Crystal & Space group & Case & lab value & Method & Calculated energy band gap [eV] \\
\hline
Lu3NbO7 & Cmcm & - & Lu3NbO7 (alloy, Fm-3m): band gap 3.8 eV (absorption edge in optical transmission) & DD-RSH-CAM+SOC & 5.4 \\
monoclinic TiSeS4 & #10 & - & - & DFT-LDA & 0.5 \\
In5N2Sb3 & Imm2 & at 1 GPa & - & DFT (r2SCAN) & 0.0 \\
Zn2Si2PSb2As & C2 & - & - & r2SCANh & 1.2 \\
orthorhombic CdSr2Sb2 & #36 & - & - & WC & 0.6 \\
monoclinic SnMnLi2S4 & #7 & - & - & DFT (PBEsol) & 0.9 \\
orthorhombic Mg2SnCdO4 & #25 & - & - & hybrid DFT (HSE06) & 0.9 \\
rhombohedral InB6As7 & #146 & - & - & hybrid DFT (HSE06) & 1.8 \\
rhombohedral SiCl3 & #148 & - & - & HSE06+D3 & 6.4 \\
monoclinic Bi4Ag2Au & #12 & at the lattice parameters of AuAg2Sn4 & - & DFT (PBEsol) & 0.0 \\
tetragonal Co8Fe & #139 & uniaxial strain ∥ [110]: -2% & - & hybrid DFT (HSE06) & 0.0 \\
monoclinic SnHgCu2SeS2Te & #8 & - & - & DFT (r2SCAN) & 0.0 \\
half-Heusler YNiBi & F-43m & +2% biaxial strain in the (001) plane, other dimensions held & - & DFT (r2SCAN) & 0.2 \\
tetragonal Au2KP & #122 & under biaxial strain of -1.5% in the (001) plane & - & B3LYP & 1.8 \\
tetragonal Ni4PdPtFe2 & #123 & - & - & PBEsol+DMFT & 0.0 \\
hexagonal NiSr3 & #182 & at the lattice parameters of Sr3Pt & - & hybrid DFT (HSE06) & 0.0 \\
tetragonal TlNa2PSe4 & #121 & - & - & DFT (PBEsol) & 1.7 \\
trigonal ordered GaTe0.5Se0.5 & #164 & P-3m1 ordering, 0% unlike pairs & GaTe0.5Se0.5 (alloy, monoclinic, C2/m): band gap 1.8 eV (nanostructure, photoluminescence) & SCAN+rVV10 & 0.9 \\
cubic C4H12Br4FeAs & #216 & under an applied pressure of 3 GPa & - & evGW0@r2SCAN & 5.2 \\
tetragonal SnMnGe & #107 & - & - & PBEsol+SOC & 0.0 \\
orthorhombic ordered Ge0.4Si0.6 & #74 & under biaxial strain of -2% in the (010) plane & - & hybrid DFT (HSE06) & 0.7 \\
orthorhombic cadmium silicon arsenide & #31 & - & CdSiAs2 (I-42d): band gap 1.55 eV & sX-LDA & 0.0 \\
monoclinic PtMo2VS8 & #10 & at the lattice parameters of VMo2PtSe8 & - & PBEsol+DMFT & 0.0 \\
orthorhombic Ru2FeNb3Ti6 & #65 & -4.5% [100] uniaxial strain, lateral dimensions fixed & - & hybrid DFT (HSE06) & 0.0 \\
hexagonal Pt3V & #194 & magnetic ordering: ferromagnetic & - & r2SCAN+rVV10 & 0.0 \\
rhombohedral CuAuO2 & #166 & - & - & DFT (r2SCAN) & 0.0 \\
Hf5Pb & Cmmm & - & - & hybrid DFT (HSE06) & 0.0 \\
C12H28NiP2Se4 & P21/c & at 1.5 GPa & - & DFT-LDA & 0.8 \\
ilmenite CdSnO3 & R-3 & - & band gap 3.07 eV (ilmenite) & M08-SO & 5.6 \\
monoclinic Pb7S5Se2 & #12 & under biaxial strain of +3% in the (001) plane & - & HSE03+SOC & 0.0 \\
PtPdZnGa & P4mm & on the lattice of PtPdAgGa & - & HSEsol & 0.0 \\
monoclinic VTiN2 & #12 & uniaxial strain ∥ [001]: +1.5% & - & DFT (r2SCAN) & 0.0 \\